Computed values

1. Sc3InGaN5 (No. 44): r2SCAN+SOC volume per atom 11.3 Å³/atom
2. Al2GaB2P5 (No. 8): HISS volume per atom 16.3 Å³/atom
3. Y2NiCuC (No. 123): DFT-HSE06 volume per atom 17.7 Å³/atom
4. half-Heusler HfPtPb: DFT-PBEsol volume per atom 21.8 Å³/atom
5. tiemannite (HgSe), -2% biaxial strain parallel to (110): SCAN volume per atom 28.5 Å³/atom; vs expt.: unstrained HgSe (F-43m): volume 27.98 Å³/atom (diffraction)
6. Sb4O4SeS (No. 6): r2SCAN+D3(BJ) volume per atom 22.1 Å³/atom
7. LaZnAl (No. 44), -1% biaxial strain parallel to (001): r2SCAN+SOC volume per atom 22.7 Å³/atom
8. YCrF6 (No. 148), -3% biaxial strain parallel to (0001): DFT-HSE06 volume per atom 16.1 Å³/atom
9. Ag2ZnSnS4 (No. 121): DFT (LDA) volume per atom 21.5 Å³/atom
10. LaPdSi (I41md), +0.75% uniaxial strain along [110]: r2SCAN+SOC volume per atom 22.5 Å³/atom
11. Y2Si (No. 140): DFT-r2SCAN volume per atom 25.8 Å³/atom
12. CaMg3Se4 (No. 8), 1 GPa: PET-OMat-S (machine-learned potential) volume per atom 26.3 Å³/atom
13. CaRhZn (No. 74): N12 volume per atom 17.8 Å³/atom
14. TaRh5 (P-62m): DFT-HSE06 volume per atom 14.1 Å³/atom
15. Mg3Te2Se (Immm): DFT-PBEsol volume per atom 23.9 Å³/atom
16. MgCN2 (No. 166), 12 GPa: DFT (LDA) volume per atom 9.6 Å³/atom